Nd4InSbS9 (P4_32_12) / r2SCANh / lattice parameter a 10.207 Å / cell length c 27.997 Å; vs measured: a = 10.072, c = 27.829 Å (293 K, diffraction)
Na2ZnSn2S6 (Fdd2) / HSE06 / V/N 26.2 Å³ per atom; vs measured: volume 25.28 Å³/atom (293 K, diffraction)